First-principles data

With r²SCAN, we obtain for wurtzite mercury selenide (P6_3mc, hexagonal) a single-crystal elastic constant C44 of 11.21 GPa, a VRH Poisson's ratio of 0.377, a longitudinal wave speed c_L in a polycrystal of 2.935 km s⁻¹, an isotropic aggregate V_S of 1.304 km s⁻¹ and a Debye temperature from elastic constants of 141.5 K. In experiments on HgSe (F-43m), the Poisson's ratio is 0.361 (isotropic average of measured elastic constants). In experiments on HgSe (zincblende, F-43m), the Debye temperature is 151 K (from elastic constants, low-temperature limit).
Calculations on K2AlGaS4 (C2) with r²SCAN yield an E_f of -1.3 eV per atom.
With HSE06, we obtain for Pb2Zr3O8 (C2/m, monoclinic) (under biaxial strain of +0.5% in the (010) plane) a cell parameter a of 12.66 angstrom, a b-axis length of 6.441 angstrom, a cell length c of 5.570 angstrom, a density ρ of 6.357 g/cm³, a nearest-neighbor distance averaged over all atoms of 2.123 angstrom and a minimum first-shell distance around O of 2.065 angstrom.
Calculations on V5S2 (I4/mmm, tetragonal) with HSE06+D3(BJ) yield a calculated band-gap energy of 0.0 eV.